First-principles data

Compound & Symmetry & System & Theory & Remark & Result & experiment \\
\hline
Zr5Li & P4/mmm & - & PET-MAD-S 1.6 (machine-learned potential) & without LO-TO splitting & highest optical phonon frequency at Γ 369 cm^-1 & - \\
PdAgSn4 & P4/mmm & - & OFR2 & - & calculated energy gap 0.00 eV & - \\
ordered In0.5Al0.5P0.25As0.75 & R3m & shear strain of +3.38% between the [1-100] and [11-20] directions & LDA & - & total energy per atom referenced to zero strain 3.402 meV atom⁻¹; shear stress τ 1.317 GPa & - \\
OsOI2 & Immm & - & r²SCAN+D3(BJ) & - & atomic volume 24.7 Å³/atom & - \\
HfPtNiZn & F-43m & - & LDA & doubtful: it includes the strain energy of another functional's geometry & E_f -0.66 eV per atom & - \\
L12 MnNi3 & - & +1.6% (001) biaxial strain, out-of-plane dimension fixed & HSE06 & - & lowest zone-centre optic mode frequency (negative when imaginary) 191.4 cm^-1 & - \\
B2 CoFe & Pm-3m & - & EAM (force field) & - & atomic volume 11.4 Å³/atom & volume = 11.66 Å³/atom (diffraction) \\
Pb4CdSTe4 & R3m & shear strain of +3.6% between the [11-20] and [1-100] directions & r2SCAN & - & total energy per atom referenced to zero strain 1.659 meV atom⁻¹; shear stress τ 0.465 GPa & - \\
La4AuGa & P4/mmm & - & LDA (VWN) & - & N(E) within ~0.2 eV of E_F 1.209 states/eV per atom & - \\
HfYB4 & Pmmm & - & PBEsol & - & bulk modulus B 214 GPa & - \\
Nb3Cu & Cmmm & - & PET-MAD-S 1.6 (machine-learned potential) & - & E_f 0.06 eV per atom & - \\
Sn3PO4F3 & R3 & - & r2SCAN & - & a-axis length 11.96 Å; lattice constant c 4.641 Å; mass per unit volume 4.406 g/cm³; average nearest-neighbor distance 1.834 Å & a = 11.87, c = 4.69 Å (diffraction) \\
HgIn4Bi4Se & R3m & - & HSE06 & - & atomic volume 36.8 Å³/atom & - \\
Ti2ZrS5Se & P3m1 & - & optB88-vdW & - & N(E) within ~0.2 eV of E_F 0.167 states/eV per atom & - \\
Mg2GaPN4 & Pmn21 & (001)-plane biaxial strain: -0.8% & r²SCAN+D3(BJ) & - & static k value 8.3 & - \\
ZrTaAg & P4/nmm & - & r2SCAN & - & atomic volume 19.2 Å³/atom & - \\